First-principles data

[PBE+D3(BJ)] SnSiS2Se2 in Pm, neutral Se interstitial, 24-atom cell: largest shift of a host atom = 0.706 Å
[HSE06@PBE] trigonal magnesium cadmium sulfide (MgCdS2) in P3m1, neutral sulfur vacancy (next to 1 Cd and 3 Mg), 36-atom host supercell: calculated widest gap near the Fermi level = 3.188 eV, calculated gap between filled and empty levels = 3.188 eV
[HSE06@PBE] β-H2CdO2, two-dimensional (2D) nanosheet, 1L nanosheet: ionization potential = 5.78 eV
[PBEsol] tetragonal yttrium scandium nitride (YSc2N3) in I4/mmm, (1 1 0) surface plane, film 9.3 angstroms in thickness: work function = 3.26 eV
[rev-vdW-DF2] monoclinic PbGeO2 in Pc, two-dimensional (2D) nanosheet, 2L: cleavage energy = 0.34 J/m²
[PBEsol] grattarolaite (Fe3PO7) in R3m (remark: not the ground state): largest spin moment on one atom = 4.045 μB [experimental value: ordered moment 4.3 μB (rhombohedral, non-centrosymmetric, powder, for Fe)]
[LDA] monoclinic SnGeTeSe in Pm: volume = 26.4 Å³ per atom
[PBEsol] monoclinic Mg3Zn2CdS3Se3 in Cm: mean electron mass = 0.16 electron masses
[PBEsol] AgCuCl2 in P3m1, (11-20) surface, 3.9 Å film: ionization potential = 5.22 eV
[MACE-MPA-0 (machine-learned potential)] triclinic Si9Ge3N16 in P1, oxygen atom occupying a nitrogen lattice site (site 3 of 16), substituted fraction x = 1/16: substitution energy = -1.52 eV
[r2SCAN] Ag5HgSn2 in Pm (remark: doubtful: the k-mesh, or the interpolation on it, may be too coarse): density of states within about 0.4 eV of the Fermi level = 0.242 states/eV per atom
[PBEsol] NiZnSn2 in P-3m1, (11-20) surface, 6.2 Å film: work function = 4.51 eV
[PET-OMAD-S (machine-learned potential)] hexagonal intermetallic Ag4Al3In in P-6m2: elastic Debye temperature = 219.3 K
[PBEsol+D3(BJ)] ZnSiN2 in R3m, Ga substituting for Si, 1 in 7 (remark: doubtful): net spin moment of the cell = 0.054 μB, largest spin moment on one atom = 0.011 μB
[r2SCAN] B2 NiGa, copper atom occupying a nickel lattice site, substituted fraction x = 1/16: substitution energy = 0.70 eV
[PBE] monoclinic barium iron nickel oxide (Ba4FeNiO8) in Pc, neutral oxygen vacancy (site 4 of 8), 28-atom host supercell: density of states within about 0.4 eV of the Fermi level = 0.244 states/eV per atom, spin polarisation near the Fermi level = -0.94 %, net spin moment of the cell = 13.15 μB, largest spin moment on one atom = 2.518 μB
[PBEsol] monoclinic HfSi2N4 in Cc: volume = 10.6 Å³ per atom
[PBE+D3] tetragonal tin selenide (SnSe2) in I-42d, (1 1 0) surface plane, film 10.2 angstroms in thickness (remark: doubtful: it includes the strain energy of another functional's geometry): surface energy = 0.60 J/m²
[LDA] monoclinic aluminum gallium arsenide (AlGaAs2) in Cm, (0 1 0) surface plane, film 6.0 angstroms in thickness: electron affinity = 4.73 eV
[PBE] rhombohedral indium gallium arsenide (InGa4As5) in R3m, (11-20) surface plane, film 8.3 angstroms in thickness: mean distance to the nearest neighbour = 2.492 Å, distance between the film's outermost nuclei = 7.241 Å, shortest distance between two atoms = 2.458 Å
[r2SCAN] tetragonal hafnium tin oxide (HfSnO4) in I4_1md, (1 1 0) surface plane, film 7.2 angstroms in thickness: ionization potential = 8.06 eV
[PET-MAD-S 1.6 (machine-learned potential)] A15 Nb3Sn in Pm-3n, neutral tin-on-niobium antisite, 32-atom supercell, Sn-rich conditions: defect formation energy = 0.58 eV
[PBE] Mg2ZnO3 in C2/m, (010) surface, 9.1 Å film: ionization potential = 5.16 eV
[PBEsol] hexagonal tantalum niobium nitride (TaNbN2) in P-6m2, neutral tantalum-on-niobium antisite, 36-atom host supercell: density of states within about 0.4 eV of the Fermi level = 0.086 states/eV per atom